DFT results

orthorhombic AgInSe2 by rev-vdW-DF2 (remark: doubtful: the gap is so narrow that the bands may be crossed or inverted) -> calculated band gap 0.02 eV [experiment: AgInSe2 (chalcopyrite, I-42d): band gap = 1.22 eV (13 K, optical absorption)]
monoclinic Hf2Te8TiV (space group C2/m, monoclinic) by HSE06+D3(BJ) -> calculated band gap 0.00 eV
HgAlGa3Sb4Te (space group Pm) by HSE06 -> calculated band gap 0.73 eV
orthorhombic AsBiSr3(100) surface (space group Pmmn, orthorhombic), 4.8 Å slab by HSE06 -> calculated band gap 0.32 eV